| Crystal | Symmetry | System | Theory | Remark | Result | measured |
|---|---|---|---|---|---|---|
| YSc2N3 | P4/mmm | -1.5% biaxial strain in the (100) plane | LDA | - | volume 12 Å³/atom | - |
| WMoGe2Si2 | Amm2 | +1% biaxial strain in the (001) plane | PBE | doubtful | density of states within about 0.2 eV of the Fermi level 0.148 states/eV per atom | - |
| TaNbVN3 | P3m1 | - | PET-OMat-S (machine-learned potential) | - | bulk modulus 319 GPa | - |
| CdI2-type HfSe2 | - | -1.6% uniaxial strain along [11-20] | rSCAN | - | calculated band gap 0.4 eV | unstrained HfSe2 (P-3m1): band gap = 1.13 eV |
| δ-NW | - | - | PBE | - | volume 10 Å³/atom | volume = 10.23 Å³/atom (diffraction) |
| alpha-CTa2 | P-3m1 | -1% biaxial strain in the (0001) plane | LDA | without LO-TO splitting | top optical phonon 694 cm-1 | - |
| trigonal ReS2Se2Sn | P3m1 | - | r2SCAN+D3(BJ) | - | density of states within about 0.4 eV of the Fermi level 0.375 states/eV per atom | - |
| ScSbO3 | R-3 | - | MACE-MPA-0 (machine-learned potential) | doubtful: it relaxed to a cell whose proportions differ from the given one's by over 8% | energy of formation -2.5 eV/atom | - |